Calculated properties

| formula | space group | system | method | remark | result | measured |
|---|---|---|---|---|---|---|
| In₂GaAlO₆ | #8 | (001)-plane biaxial strain: +2%, cell clamped out of plane | LAK | - | hole conductivity effective mass (directional harmonic mean) 2.879 mₑ | - |
| InBN₂ | #187 | - | LDA | without LO-TO splitting | ω_max(Γ) 950 cm-1 | - |
| AgSn3 | Pm-3m | - | PET-MAD-S 1.6 (machine-learned potential) | without LO-TO splitting | ω_max(Γ) 102 cm-1 | - |
| CsCu2Br3 | Cmcm | - | r2SCAN | - | average volume per atom 29.4 A^3/atom | volume 29.52 Å³/atom (diffraction) |
| ordered W₀.₅Mo₀.₅ | #65 | +1.6% equibiaxial strain in (100) | r2SCAN | - | lowest q = 0 optical phonon frequency ν_opt (minus sign if imaginary) 140.3 cm-1 | - |
| TiO₂ (titania) | #154 | - | PBEsol | - | lattice parameter a 5.712 Å; length of lattice vector c 6.273 Å; mass per unit volume 2.245 g/cm³; average nearest-neighbor distance 1.808 Å | TiO2 (phase not stated): density 4.2 g/cm³ (300 K) |
| Fe₃Co | #123 | - | LDA | - | total magnetic moment per atom 2.21 μ_B/atom | Fe3Co (phase not stated): saturation moment per atom 2.5 μB (approximate peak value of Fe-Co alloys near this composition) |
| Se (selenium) | #152 | +1% strain applied along the [0001] axis | LDA | - | total energy per atom referenced to zero strain 0.537 meV/atom; tension-positive uniaxial stress 0.739 GPa | - |
| rhombohedral LAO | - | +2% equibiaxial strain in (112̄0) | PBEsol | - | computed minimum direct band gap 3.468 eV | unstrained LaAlO3 (R-3c): band gap 5.6 eV (single crystal, optical measurement) |
| Li₃Cl₂F | #139 | - | MS2 | - | electron effective mass m* 0.57 mₑ | - |
| ordered Ge₁.₅Si₁.₅N₄ | #6 | -1.5% strain applied along the [100] axis | PBEsol | - | electron effective mass m* 0.37 mₑ | - |
| sinoite (disilicon dinitride oxide) | - | -4.5% equibiaxial strain in (010) | PBEsol | - | total energy per atom referenced to zero strain 47.75 meV/atom; average in-plane stress (σxx + σyy)/2 (tensile > 0) -14.04 GPa | - |
| Cr₂ZrTiN₄ | #25 | - | r2SCAN | doubtful | total magnetic moment per atom 0.54 μ_B/atom | - |
| RbScTi₂O₆ | #121 | at 10 GPa | r2SCAN | - | ΔV/V -4.618 % | - |
| In₂AlAs₂Sb | #156 | -1.6% equibiaxial strain in (0001) | PBEsol | - | lowest q = 0 optical phonon frequency ν_opt (minus sign if imaginary) 31.37 cm-1 | - |
| Sn3C | P-3m1 | - | LDA | - | average DOS within approximately ±0.2 eV of the Fermi level 0.388 states/eV per atom | - |